Computed values

PET-OMat-S (machine-learned potential) run on antifluorite Na2Se [Fm-3m] finished: formation energy = -1.07 eV per atom [measured: formation enthalpy -337.7 kJ/mol, or -1.167 eV/atom (single crystal, 298.15 K, average of two measurements, solution calorimetry)]
DFT-PBE run on CuGa2O4 [Fd-3m, no. 227] (remark: not the ground state) finished: formation energy = -1.38 eV per atom [measured: formation enthalpy -1228 kJ/mol (298 K)]
PET-OMat-S (machine-learned potential) run on GeN4Sn2 [Pm, no. 6] finished: formation energy = 0.20 eV per atom
optB86b-vdW run on HfO4Sn [I41md, no. 109] (remark: doubtful: it includes the strain energy of another functional's geometry) finished: formation energy = -2.79 eV per atom
PBE+U run on Co3Cs2F12Hf [R-3m, no. 166] finished: formation energy = -3.05 eV per atom
DFT (r2SCAN) run on C2SiV [P63mc, no. 186] (remark: doubtful: it includes the strain energy of another functional's geometry) finished: formation energy = -0.02 eV per atom
SevenNet-l3i5 (machine-learned potential) run on LiAgTa2O6 [R3] finished: formation energy = -2.33 eV per atom
DFT (LDA) run on Ge2SbTe5V [P3m1, no. 156] (remark: doubtful: it includes the strain energy of another functional's geometry) finished: formation energy = -0.07 eV per atom
PW91 run on NbMoS4, sheet (remark: doubtful: it includes the strain energy of another functional's geometry) finished: formation energy = -0.98 eV per atom
PET-OMat-S (machine-learned potential) run on AlAuSSe [Pmm2, no. 25] (remark: doubtful: it includes the strain energy of another functional's geometry) finished: formation energy = -0.29 eV per atom
rev-vdW-DF2 run on 1T-FeCl2 [P-3m1], started as C2/m finished: formation energy = -0.84 eV per atom [measured: FeCl2 (R-3m): formation enthalpy -341.8 kJ/mol (298 K, review of thermochemical data)]
DFT-PBEsol run on Fe3Ge6Mo3Zr [Cmm2, no. 35] (remark: not the ground state; doubtful: it includes the strain energy of another functional's geometry) finished: formation energy = -0.19 eV per atom
SevenNet-l3i5 (machine-learned potential) run on O4SiZr [P21/m, no. 11] finished: formation energy = -2.89 eV per atom [measured: O4SiZr (phase not stated): formation enthalpy -3.4959 eV/atom (298 K)]
SevenNet-l3i5 (machine-learned potential) run on BO4Sb [I41/amd, no. 141] finished: formation energy = -1.64 eV per atom
MACE-MPA-0 (machine-learned potential) run on Bi4PbTe7 [P-3m1, no. 164] (remark: doubtful: it includes the strain energy of another functional's geometry) finished: formation energy = -0.30 eV per atom [measured: formation enthalpy -253 kJ/mol (298 K)]
DFT-PBE run on Fe3Si [Pm-3m, no. 221] finished: formation energy = -0.26 eV per atom [measured: Fe3Si (Fm-3m): formation enthalpy -93.8 kJ/mol, or -0.243 eV/atom (298 K)]
DFT-PBE run on AuIn5S8 [F-43m] (remark: doubtful: it includes the strain energy of another functional's geometry) finished: formation energy = -0.49 eV per atom
SevenNet-l3i5 (machine-learned potential) run on Al2In4N3P3 [Cm, no. 8] finished: formation energy = -0.19 eV per atom
DFT-PBE run on GaAlN2 [P3m1], P3m1 order with 17% unlike pairs (remark: doubtful: it includes the strain energy of another functional's geometry) finished: formation energy = -1.06 eV per atom
SevenNet-0 (machine-learned potential) run on Co5Ir [C2/m, no. 12] finished: formation energy = 0.01 eV per atom
PET-MAD-S 1.6 (machine-learned potential) run on Br5CsPbSn [Fmmm, no. 69] finished: formation energy = -1.38 eV per atom
optB88-vdW run on Al3GaN6Sc2 [Cm, no. 8] (remark: doubtful: it includes the strain energy of another functional's geometry) finished: formation energy = -1.65 eV per atom
vdW-DF run on AlB3N4 [Imm2, no. 44] (remark: doubtful: it includes the strain energy of another functional's geometry) finished: formation energy = -1.09 eV per atom
PET-OMAD-S (machine-learned potential) run on Sr2YInTe5 [Cmc21] finished: formation energy = -1.25 eV per atom